Formula	Symmetry	Theory	r2SCAN Reuss-averaged bulk modulus at room temperature [GPa]	experimental value
B-V2O5	-	r2SCAN, Reuss's bound at 300 K	114.5	V2O5 (Pmmn): bulk modulus = 50 GPa
orthorhombic La2Ir3Al9	#63	r2SCAN, Reuss's bound at 300 K	123.3	-
orthorhombic VO	#59	r2SCAN, Reuss's bound at 300 K	177.6	-
NaTl-type NaIn	-	r2SCAN, Reuss's bound at 300 K	24.7	-
orthorhombic CaSiP2	#19	r2SCAN, Reuss's bound at 300 K	57.6	-
zircon-type LuPO4	-	r2SCAN, Reuss's bound at 300 K	151.7	bulk modulus = 169.3 GPa (Hill average of elastic constants measured by Brillouin scattering)
tetragonal TaOsAl	#129	r2SCAN, Reuss's bound at 300 K	233.2	-